Calculated properties

| crystal | symmetry | method | average volume per atom [Å3/atom] | experimental value |
|---|---|---|---|---|
| tetragonal Ti2Nb7V | P4mm | PBE | 17.5 | - |
| Rb2CoI4 | P21/m | r2SCAN+U+rVV10 | 42.1 | volume = 43.51 Å³/atom (diffraction) |